* CuPt-ordered InGaP2 (R3m), +1.5% uniaxial strain along [0001]: PBEsol (remark: without LO-TO splitting) maximum zone-center phonon frequency (no LO-TO splitting) 343 cm-1; vs experiment: unstrained InGaP2 (alloy, F-43m): highest zone-centre phonon = 372 cm⁻¹ (infrared transmission)
* Ge3SiTi2 (C222): PBE average DOS within approximately ±0.4 eV of the Fermi level 0.377 states/eV per atom, total energy with respect to the C2-ordered phase -2.881 meV atom⁻¹
* Al6Fe6Zr (Immm): PBE volume per atom 13.7 Å³/atom
* CoO6RuSb2 (P4mm): LDA+U average DOS within approximately ±0.2 eV of the Fermi level 0.497 states/eV per atom, degree of spin polarisation around E_F -45.14 %, maximum local spin moment 2.733 μ_B
* InSbSTe2, sheet: PBEsol calculated E_gap 0.17 eV
* LiNRu (P63mc), (0001)-plane biaxial strain: +0.8%: PBE volume per atom 12.9 Å³/atom
* CdCl10Cs6Zn (I-42m): PET-OMat-S (machine-learned potential) second-order elastic constant C44 7.57 GPa, Voigt-Reuss-Hill Poisson ratio ν_VRH 0.280, longitudinal sound speed in the polycrystalline material 2.326 km s⁻¹, polycrystalline shear wave velocity 1.285 km s⁻¹, Debye temperature Θ_D from the average sound velocity 127.2 K
* CdMg2O4Zn (P4/mmm): PBE calculated E_gap 0.17 eV